Simulation summary

We ran r2SCAN on a neutral Ta vacancy (site 2 of 3) in Ta3Si5C8 (Pm) (32-atom cell, from the pure elements) and found that its defect formation enthalpy ΔH$_f$ is 2.0 eV.

When neutral antisite nickel on the bismuth sublattice in Ni-In-Bi compound Ni$_3$In$_2$Bi (P$\bar{6}$m2, #187) (calculated in a cell of 36 atoms) is calculated with PBEsol, the density of electronic states g(E) within roughly 0.4 eV on either side of the Fermi level is 0.592 states/eV per atom.

When the Au-Ag-In compound Au$_2$Ag$_3$In$_2$ (C2/m, #12) is calculated with LDA, the density of electronic states g(E) within roughly 0.2 eV on either side of the Fermi level is 0.281 states/eV per atom.

When the (100) surface of Cs2NiCl5 (I4mm) (18.0 Å film) is calculated with HISS, the maximum local spin moment is 1.075 μ_B.

When Ba3Ta2TiO9 (P-3m1) is calculated with PBEsol, the density of electronic states g(E) within roughly 0.4 eV on either side of the Fermi level is 0.236 states/eV per atom.

We ran PBEsol on K$_2$HOBr (P2$_1$/m, #11) and found that its mean atomic volume is 22 Å^3/atom.

We ran r2SCAN on the Nb-Cu-Al-Ga compound Nb$_4$Cu$_8$AlGa$_3$ (I4/mmm, #139) and found that its mean atomic volume is 14 Å^3/atom.

When the Ba-Sr-Ca compound Ba$_2$Sr$_3$Ca (Amm2, #38) is calculated with PET-OMAD-S (machine-learned potential), the speed of sound (shear waves, polycrystal) is 1.329 km/s and the Debye characteristic temperature from elastic data is 118.0 K.

When I substituting for Se in TiSe (P-6m2) (1 in 18) is calculated with HSE06 (remark: doubtful: it includes the strain energy of another functional's geometry), the substitutional energy is 2.8 eV.

When lutetium scandium oxide (LuScO$_2$) (R$\bar{3}$m, #166) is calculated with r2SCAN+D3(BJ)-ATM, the ΔH$_f$ is -3.2 eV per atom.

When Sc2RuGeSi (C2/m) is calculated with r2SCAN, the mean atomic volume is 17 Å^3/atom.

When nickel on the platinum site in Hf-Rh-Pt-Zn compound HfRhPtZn (I$\bar{4}$m2, #119) (substituted fraction x = 1/8) is calculated with r2SCAN+rVV10, the density of electronic states g(E) within roughly 0.4 eV on either side of the Fermi level is 0.288 states/eV per atom.

We ran PBEsol on neutral antisite zinc on the arsenic sublattice in zinc arsenide (ZnAs$_2$) (I4$_1$22, #98) (calculated in a cell of 24 atoms) and found that its calculated occupied-unoccupied gap is 0.000 eV.

We ran LDA on rhenium on the niobium site in fergusonite NbLaO$_4$ (C2/c, #15) (substituted fraction x = 1/4) (remark: doubtful: it includes the strain energy of another functional's geometry) and found that its substitutional energy is 4.9 eV.

When bismuth on the silicon site (6-fold site) in BaSi$_4$O$_9$ (P$\bar{6}$c2, #188) (substituted fraction x = 1/8) is calculated with HSE06, the calculated largest spacing between adjacent energy levels near the Fermi level is 3.744 eV, the calculated occupied-unoccupied gap is 1.252 eV, the total magnetic moment per cell is 1 μ_B and the maximum local spin moment is 0.249 μ_B.

When CuAl2-type Ta2Ni (I4/mcm) is calculated with r2SCAN, the lattice constant a is 6.195 angstrom and the c is 4.843 angstrom. Experimentally, Ta2Ni (I4/mcm) has a = 6.216, c = 4.872 Å (diffraction).

We ran PBEsol on silicon on the aluminum site in lanthanum aluminum germanide (LaAlGe) (P6$_3$/mmc, #194) (substituted fraction x = 1/12) and found that its density of electronic states g(E) within roughly 0.4 eV on either side of the Fermi level is 0.425 states/eV per atom.

When NaLi3Be4Sb4 (I4mm) is calculated with r2SCAN, the hole effective mass (harmonic mean over directions) is 0.248 m₀ and the NaBeSb–LiBeSb mixing energy (P4/nmm endmembers as reference) is 13.15 meV per atom.

We ran r2SCAN on Sb substituting for Te (site 1 of 2) in SrSn2Te3 (C2/m) (1 in 15) (remark: doubtful: the cells may differ in a second way, such as a distortion that only some of them made, so their differences needn't come from the stated change) and found that its substitutional energy is 1.4 eV.

We ran r2SCAN on Se substituting for N (site 5 of 5) in In4AlN5 (R3m) (1 in 15) and found that its lattice constant a is 3.498 angstrom, its c is 43.44 angstrom, its doped-site bond distance d$_{avg}$, averaged over the 4 nearest neighbours is 2.572 angstrom and its volumetric strain based on volume per atom is 5.239 %.

We ran PBEsol on a (100)-oriented surface of yttrium iron germanide (YFe$_4$Ge$_2$) (P4$_2$/mnm, #136) (3.6-Å-thick slab) and found that its surface energy γ is 2.0 J/m2.

When the (11-20) surface of V3Cr4 (R3m) (6.1 Å film) is calculated with HISS, the calculated energy band gap is 0.0 eV.

When a neutral vacant barium site (next to 8 Ba, 3 Ge and 4 Sn) in barium tin germanide (Ba$_2$SnGe) (P2$_1$/m, #11) (32-atom supercell, referenced to the pure elements) is calculated with BEEF-vdW (remark: doubtful: it includes the strain energy of another functional's geometry), the defect formation enthalpy ΔH$_f$ is 1.9 eV.

We ran AK13 on carbon on the oxygen site (6-fold site) in orthorhombic NbKO$_3$ (substituted fraction x = 1/18) (remark: doubtful: differences from other cells or methods may come from unequal k-meshes, smearings or other settings) and found that its maximum local spin moment is 0.794 μ_B.

We ran PBEsol on the (110) surface of In5Sn6 (C2/m) (10.8 Å film) (remark: doubtful: the cells may differ in a second way, such as a distortion that only some of them made, so their differences needn't come from the stated change) and found that its work function is 4.1 eV.

We ran PBEsol on a (100) film of Mn-Ga-Al compound Mn$_3$Ga$_2$Al$_2$ (roughly 8 angstroms thick, using the ordered phase's crystallographic axes, outermost aluminum atoms replaced by thallium) and found that its net magnetization is 1.2 Bohr magnetons per atom.

We ran PET-OMAD-S (machine-learned potential) on Ba4N2HBr (R-3m) and found that its elastic stiffness coefficient c$_{44}$ is 20.53 GPa, its Poisson's ratio (Voigt–Reuss–Hill average) is 0.271, its v$_L$ (polycrystal) is 3.315 km/s, its speed of sound (shear waves, polycrystal) is 1.858 km/s and its Debye characteristic temperature from elastic data is 208.5 K.

We ran MACE-MPA-0 (machine-learned potential) on K2PdCd2Cl8 (C2/m) and found that its ΔH$_f$ is -1.3 eV per atom.

We ran HISS on the (110) surface of LiPF6 (Fm-3m) (12.9 Å film) and found that its calculated energy band gap is 10.6 eV.

We ran PBEsol on a neutral vacant silver site in cesium silver oxide (CsAgO) (I4/mmm, #139) (calculated in a cell of 36 atoms) and found that its total magnetic moment per cell is 1 μ_B and its maximum local spin moment is 0.175 μ_B.

We ran LAK on a (110)-oriented surface of In-Al-Bi compound InAlBi$_2$ (I$\bar{4}$2d, #122) (9.3-Å-thick slab) (remark: doubtful: it includes the strain energy of another functional's geometry) and found that its surface energy γ is 0.4 J/m2.

When the Ca-La-Zn compound CaLa$_4$Zn$_5$ (P4/mmm, #123) is calculated with BLYP (remark: doubtful: it includes the strain energy of another functional's geometry), the ΔH$_f$ is -0.3 eV per atom.